Formula & Space group & System & Method & Calculated E$_{gap}$ [eV] & expt. \\
\hline
orthorhombic ZrGeO$_{4}$ & Pmc2$_{1}$ & in the ZrTiO$_{4}$ lattice & PBE & 1.4 & - \\
Al4SbAs3 & P-43m & +1.5% uniaxial strain along [001] & PBEsol & 0.7 & - \\
Y4P2O3 & P-6m2 & - & PBE & 0.0 & - \\
ordered MoS$_{1.5}$Se$_{0.5}$ & - & two-dimensional structure, isotropic in-plane strain of -0.5% & revPBE & 1.8 & - \\
rock-salt NaF & - & external pressure of 2 GPa & GW (G₀W₀@PBE) & 11.2 & NaF (Fm-3m) at ambient pressure: band gap 11.5 eV (approximate) \\
monoclinic ordered W$_{0.5}$Mo$_{0.5}$Te$_{2}$ & P2$_{1}$/m & biaxial ε$_{∥}$ = +1.6%, (001) plane & PBE+D3(BJ) & 0.0 & - \\
tetragonal CsRbMnHgF$_{6}$ & P4$_{2}$/mmc & - & PBE+U & 1.4 & - \\
cubic perovskite PbSnO3 & Pm-3m & - & PBE0@PBE & 3.7 & PbSnO3 (Fd-3m): band gap 2.8 eV (powder, UV-vis diffuse reflectance) \\
rhombohedral LaFeO$_{3}$ & R-3c & external pressure of 8 GPa & WC & 0.0 & - \\
tetragonal ordered Sn$_{0.1}$Si$_{0.9}$ & I-4m2 & -0.5% uniaxial strain parallel to [001] & PBE0 & 1.5 & - \\
monoclinic Sc$_{4}$O$_{3}$S$_{3}$ & P2/m & - & HSE06 & 1.0 & - \\
Sn4Se4TeS3 & - & sheet, on the lattice of Zr4Se4TeS3 & HSE06 & 1.3 & - \\
Zr2TaC3 & I4/mmm & - & r²SCAN & 0.0 & - \\
trigonal NbW$_{2}$MoS$_{8}$ & P3m1 & biaxial ε$_{∥}$ = -0.5%, (0001) plane & LDA & 0.0 & - \\
alpha-cristobalite GeO$_{2}$ & P4$_{1}$2$_{1}$2 & biaxial ε$_{∥}$ = -1%, (001) plane & PBEsol & 3.1 & unstrained GeO2 (amorphous): optical gap 5.63 eV \\
orthorhombic Si$_{2}$GeO$_{6}$ & C222 & +3% (100) biaxial strain, out-of-plane dimension fixed & PBE0@PBE & 6.6 & - \\
orthorhombic CsNO & Amm2 & - & HSE03 & 0.0 & - \\
chalcopyrite InGaP2 & I-42d & -1.5% biaxial strain in the (001) plane & PBEsol+D3 & 1.2 & unstrained Ga0.5In0.5P (alloy, F-43m): band gap 1.98 eV \\
monoclinic Mg$_{2}$CdZn$_{3}$O$_{6}$ & Cm & under uniaxial strain of -2.25% in the [001] direction, other dimensions fixed & HSE06@PBE & 2.9 & - \\
tetragonal CdAs$_{2}$ & I4$_{1}$22 & - & HSE06@PBE & 0.8 & band gap 1.0 eV (tetragonal) \\
W3NbS4Te4 & Pm & +2.4% biaxial strain in the (010) plane, other dimensions held & optB86b-vdW & 0.0 & - \\
trigonal In$_{5}$AlAs$_{6}$ & P3m1 & in the In$_{5}$AlP$_{6}$ lattice & HSE06+D3(BJ) & 1.1 & - \\
triclinic Ge$_{2}$HfSiN$_{4}$O$_{2}$ & P1 & - & RPBE & 3.0 & - \\
wurtzite GaP & - & - & GW (G₀W₀@PBE) & 1.9 & GaP (P63mc): band gap 2.19 eV (nanostructure, film, 10 K, photoluminescence excitation) \\
orthorhombic Hf$_{3}$CoRu$_{2}$B$_{3}$ & Amm2 & biaxial ε$_{∥}$ = -1%, (100) plane & PBE & 0.0 & - \\
rhombohedral In$_{6}$GaSbAs$_{6}$ & R3m & - & r²SCAN & 0.0 & - \\
orthorhombic TaW & Cmmm & under uniaxial strain of -4.5% in the [010] direction, other dimensions fixed & PBEsol+SOC & 0.0 & - \\
tetragonal Be$_{3}$ZnO$_{4}$ & I-42m & biaxial ε$_{∥}$ = +1.5%, (001) plane & PBE & 4.4 & - \\
tetragonal Nd$_{2}$CuO$_{4}$ & I4/mmm & - & r2SCAN+rVV10 & 0.0 & - \\
trigonal ordered Mo$_{0.5}$W$_{0.5}$SSe & P3m1 & - & PBEsol & 0.6 & Mo0.5W0.5SSe (alloy, P63/mmc): optical gap 1.74 eV (nanostructure, UV-Vis absorbance) \\
GeSe2 & Ibam & - & HSE06@PBE & 1.7 & GeSe2 (P21/c): band gap 2.74 eV (at an unstated temperature) \\
Ta2WGe6 & C222 & -1.5% uniaxial strain along [100] & LDA & 0.0 & - \\